DFT results

At the r2SCAN level, B2 In1 Nb2 in Cmmm shows a formation energy of -0.5 eV per atom.
At the PBEsol level, Ca1 Cd1 F6 Hg1 in Imm2 (at the lattice parameters of SrCaHgF6) shows a static dielectric constant ε_0 of 13.
According to PBEsol, Mg1 O8 S2 Sr1 in P-3m1 has a volume of 13 Å3/atom.
According to PBEsol, ordered Mg0.5Zn0.5Te in R3m has a lowest zone-center optical phonon frequency (negative if imaginary) of 37.11 cm⁻¹, a directionally averaged lattice thermal conductivity κ_L at room temperature of 8.304 W m-1 K-1, an in-plane (⊥ c) lattice thermal conductivity at room temperature of 8.644 W m-1 K-1, a c-axis lattice thermal conductivity at room temperature of 7.623 W m-1 K-1 and an average lattice thermal conductivity of the isotopically pure crystal at room temperature of 8.541 W m-1 K-1.
According to r2SCAN+rVV10, PtS in P42/m (-1.5% uniaxial strain along [110]) has a calculated minimum direct band gap of 0.507 eV. Experimentally, unstrained PtS (P42/mmc) has an optical gap of 0.8 eV (300 K, direct).
According to PBEsol, Ag1 Ba1 In2 Zn1 in I4mm has a density of states N(E) averaged over approximately E_F ± 0.2 eV of 0.532 states/eV per atom.
According to r2SCAN, antiperovskite Ca3AuN (under uniaxial strain of -1.2% in the [001] direction) (remark: without LO-TO splitting) has a top zone-centre optical mode of 364 cm⁻¹.
At the PET-MAD-S 1.6 (machine-learned potential) level, SrCu2Sn2 in C2/m shows a lowest zone-center optical phonon frequency (negative if imaginary) of 75.88 cm⁻¹.
At the EAM (force field) level, Ti3 W5 in Cmmm shows a G_Hill of 109.7 GPa, an E_Hill of 284.1 GPa, a Poisson's ratio (Voigt–Reuss–Hill average) of 0.295, a longitudinal sound velocity v_l (polycrystalline) of 5.305 km s⁻¹, a polycrystalline transverse sound velocity of 2.861 km s⁻¹ and a Debye temperature derived from elastic moduli of 373.8 K.
At the rVV10 level, In4GaN5 in R3m (remark: doubtful: it includes the strain energy of another functional's geometry) shows a formation energy of 0.0 eV per atom.
According to HSE06, B1 Ba1 F2 In1 O3 in P63/m has an electron effective mass m* of 0.50 mₑ.
At the MS-PBEl level, Hf1 Sc1 Y1 in I4mm shows a density of states N(E) averaged over approximately E_F ± 0.2 eV of 1.609 states/eV per atom and a Fermi-surface average of v_F of 2.119 10⁵ m/s.
According to OFR2, ordered Ba0.5Sr0.5SnS2 in P2/m has a formation energy of -1.3 eV per atom.
At the LDA level, ScSb3Se3Te3 in Pm shows a calculated energy gap of 0.3 eV.
At the PET-OMat-S (machine-learned potential) level, Cu1 S3 Sc1 Sn1 in Ama2 shows a volume of 20 Å3/atom.
According to HSE06, Ag1 Al7 Ca2 in P-4m2 (remark: doubtful: it includes the strain energy of another functional's geometry) has a formation energy of -0.2 eV per atom.
According to SG4, Li1 P1 Sr1 in P-6m2 (biaxially strained by -1.2% in the (11-20) plane) has a volume of 21 Å3/atom.
At the PBEsol level, silver aluminum disulfide in P3m1 (biaxially strained by -1.6% in the (11-20) plane) shows a volume of 18 Å3/atom. When unstrained AgAlS2 (P3m1) is measured, the volume is 18.14 Å³/atom (diffraction).
At the r2SCAN level, L12 Pt3Sn in Pm-3m (biaxially strained by -0.5% in the (111) plane) shows a unit cell dimension a of 4.019 Å, a density of 18.01 g cm⁻³, a mean distance to the closest neighbouring atom of 2.832 Å, a shortest bond length from Pt to its first coordination sphere of 2.832 Å, a first-shell Pt bond distance (max.) of 2.851 Å and an out-of-plane strain ε_⊥ for the (111) orientation of 0.518 %. In the lab, unstrained Pt3Sn (ordered Cu3Au type, Pm-3m) shows a = 3.993 Å.
At the r2SCAN level, K2HfNbO6 in Fm-3m (remark: doubtful) shows a dimensionless electron–phonon coupling λ_el-ph of 0.144 and an electronic MFP λ_e (T = 300 K) of 5.552 nm.
According to r2SCAN, Cu2 Sc1 Te4 Y1 in P2/m has an electron effective mass m* of 0.34 mₑ.
According to HSE06, ordered Cd0.25Zn0.75Se0.25Te0.25S0.5 in Pmm2 has a calculated energy gap of 1.7 eV.
According to BEEF-vdW, Bi1 Mg1 O3 in R-3 (biaxially strained by +2% in the (10-10) plane) has a volume of 15 Å3/atom.
At the HSE03 level, Au1 Cu1 in P-6m2 shows a calculated energy gap of 0.0 eV.